compound & symmetry & experiment & theory & result \\
\hline
Co2Ni3Cu & #164 & - & r2SCAN & Drude plasma energy ħΩ_p 6.10 eV; square root of the mean-square Fermi velocity 4.24 ×10⁵ m/s; ρλ 8.00 ×10⁻¹⁶ Ω m²; minimum plasma frequency 5.75 eV; maximum Drude plasma frequency 6.27 eV; product of resistivity and electron mean free path along the most favourable axis 7.36 ×10⁻¹⁶ Ω m² \\
LiFeAs & #129 & plasma energy = 1.02 eV (single crystal, in the basal plane, reflectivity) & r2SCAN & Drude plasma energy ħΩ_p 0.78 eV; square root of the mean-square Fermi velocity 2.14 ×10⁵ m/s; ρλ 183 ×10⁻¹⁶ Ω m²; minimum plasma frequency 0.59 eV; maximum Drude plasma frequency 0.86 eV; product of resistivity and electron mean free path along the most favourable axis 145 ×10⁻¹⁶ Ω m² \\
BaRhAl4Si2 & #123 & - & r2SCAN & Drude plasma energy ħΩ_p 3.52 eV; square root of the mean-square Fermi velocity 6.06 ×10⁵ m/s; ρλ 26.2 ×10⁻¹⁶ Ω m²; minimum plasma frequency 3.12 eV; maximum Drude plasma frequency 3.70 eV; product of resistivity and electron mean free path along the most favourable axis 23.5 ×10⁻¹⁶ Ω m² \\
Sr4NTe2 & #139 & - & r2SCAN+rVV10 & Drude plasma energy ħΩ_p 2.56 eV; square root of the mean-square Fermi velocity 4.43 ×10⁵ m/s; ρλ 35.9 ×10⁻¹⁶ Ω m²; minimum plasma frequency 1.44 eV; maximum Drude plasma frequency 2.96 eV; product of resistivity and electron mean free path along the most favourable axis 27.4 ×10⁻¹⁶ Ω m² \\
TmNiGa & #62 & - & r2SCAN & Drude plasma energy ħΩ_p 3.56 eV; square root of the mean-square Fermi velocity 3.94 ×10⁵ m/s; ρλ 16.2 ×10⁻¹⁶ Ω m²; minimum plasma frequency 2.69 eV; maximum Drude plasma frequency 4.14 eV; product of resistivity and electron mean free path along the most favourable axis 12.3 ×10⁻¹⁶ Ω m² \\
Y3Te4 & #12 & - & r2SCAN+rVV10 & Drude plasma energy ħΩ_p 3.11 eV; square root of the mean-square Fermi velocity 6.28 ×10⁵ m/s; ρλ 33.0 ×10⁻¹⁶ Ω m²; minimum plasma frequency 2.77 eV; maximum Drude plasma frequency 3.43 eV; product of resistivity and electron mean free path along the most favourable axis 27.1 ×10⁻¹⁶ Ω m² \\
Fe2CoSn & #216 & - & r2SCAN & Drude plasma energy ħΩ_p 6.17 eV; square root of the mean-square Fermi velocity 4.53 ×10⁵ m/s; ρλ 8.91 ×10⁻¹⁶ Ω m²; spin polarization of the current 79 % \\
InZr4S8 & R-3m & - & r2SCAN+rVV10 & Drude plasma energy ħΩ_p 1.97 eV; square root of the mean-square Fermi velocity 3.54 ×10⁵ m/s; ρλ 46.5 ×10⁻¹⁶ Ω m²; minimum plasma frequency 0.81 eV; maximum Drude plasma frequency 2.35 eV; product of resistivity and electron mean free path along the most favourable axis 33.3 ×10⁻¹⁶ Ω m² \\